DFT results

r2SCAN run on Pt4InGa3Ge4 (P-43m) (remark: without LO-TO splitting) finished: highest-frequency Γ mode without LO–TO splitting = 205 cm-1
r2SCAN run on Hf₂ZrSe₂Te₄ (P3m1, trigonal) finished: calculated VBM–CBM gap = 0.00 eV
HSE06 run on YZr₃Al₈ (R3m, rhombohedral) finished: E_f = -0.59 eV/atom
PET-OMat-S (machine-learned potential) run on Ti4RhCu (P4/mmm) finished: V/N = 15.5 A^3/atom
HISS run on In₂Ga₂AsP₂Sb (P2, monoclinic), -1% biaxial strain in the (100) plane finished: V/N = 24.9 A^3/atom
HSE06 run on MgHfIrAl (F4̄3m, cubic) finished: V/N = 16.2 A^3/atom
r2SCAN run on Nb₄MoWC₂N₄ (Cm, monoclinic) finished: avg. distance from W to its 6 NNs = 2.190 Å, avg. distance from Mo to its 6 NNs = 2.197 Å
r2SCAN run on full-Heusler TaFe₂Al, +2.4% biaxial strain in the (110) plane finished: strain energy = 21.28 meV per atom, mean biaxial stress (tension positive) = 10.86 GPa
r2SCAN run on Li₂TlI₃ (P4̄m2, tetragonal) finished: E_f = -1.28 eV/atom
SCAN+rVV10 run on BaBePH (P3m1, trigonal) finished: V/N = 17.2 A^3/atom
r2SCAN run on rock-salt titanium nitride (Fm3̄m, cubic), +1% biaxial strain in the (111) plane (remark: without LO-TO splitting) finished: highest-frequency Γ mode without LO–TO splitting = 512 cm-1
HSE06 run on Sn₅C₄Ge (I4̄, tetragonal) finished: E_f = 0.76 eV/atom
r2SCAN run on Pb₅C₄Ge (Cm, monoclinic) (remark: without LO-TO splitting) finished: highest-frequency Γ mode without LO–TO splitting = 517 cm-1
LDA run on TiIr₃ (R3̄m, rhombohedral) finished: V/N = 13.8 A^3/atom [experiment: TiIr3 (Pm-3m): volume = 14.36 Å³/atom (diffraction)]
PBEsol+SOC run on LiCuSe (P6̄m2, hexagonal) finished: calculated VBM–CBM gap = 0.00 eV
HSE06+D3(BJ) run on ZrTe2 (R-3m), -1.2% uniaxial strain along [11-20] (remark: without LO-TO splitting) finished: highest-frequency Γ mode without LO–TO splitting = 236 cm-1
r2SCAN+rVV10 run on hexagonal boron nitride, at 4 GPa finished: volume change = -7.111 %
LDA run on K₃Na₆As₂P (Immm, orthorhombic) finished: calculated smallest direct gap = 0.485 eV
MACE-MPA-0 (machine-learned potential) run on Ti₃MoIr₂ (Cmmm, orthorhombic), +1% biaxial strain in the (001) plane, other dimensions held (remark: without LO-TO splitting) finished: highest-frequency Γ mode without LO–TO splitting = 235 cm-1
PBEsol+DMFT run on SrFeCoSi₂ (I4̄m2, tetragonal) finished: maximum dynamically screened moment of a d shell in the paramagnetic state = 0.282 μ_B, largest unscreened (instantaneous) d-shell local moment = 1.697 μ_B, quasiparticle mass renormalization = 1.320
HSE06+D3(BJ) run on Zr₃Ti₃Te₄ (Amm2, orthorhombic) finished: V/N = 21.5 A^3/atom
HISS run on TaNi2 (P6/mmm) finished: density of states within about 0.2 eV of the Fermi energy = 0.742 states/eV per atom, Fermi-surface average of vF = 5.650 10⁵ m/s
PBEsol run on TiGeO4 (I-4m2), +1% biaxial strain in the (001) plane (remark: without LO-TO splitting) finished: highest-frequency Γ mode without LO–TO splitting = 717 cm-1
PET-OMat-S (machine-learned potential) run on MgAu₂Se₄ (I4₁/a, tetragonal) finished: V/N = 22.9 A^3/atom